First-principles data

Crystal & Symmetry & Case & Theory & Calculated widest gap near the Fermi level [eV] & Calculated gap between filled and empty levels [eV] & observed \\
\hline
tetragonal MgZn$_2$O$_3$ (magnesium zinc oxide) & I4/mmm & - & DFT-PBEsol & 1.540 & 1.540 & MgZn2O3 (alloy, P63mc): band gap 3.99 eV (film, optical transmission) \\
trigonal Bi$_4$Sb$_2$Se$_3$Te$_6$ & P3m1 & point defect Bi$_\text{Sb}^{×}$ (next to 3 Se and 3 Te), 60-site supercell & HISS & 0.790 & 0.790 & - \\
monoclinic SbAsTe$_3$ & C2/m & - & r2SCAN+rVV10 & 0.261 & 0.261 & - \\
CaB2H8 & P42/m & - & HSE12 & 6.935 & 6.935 & - \\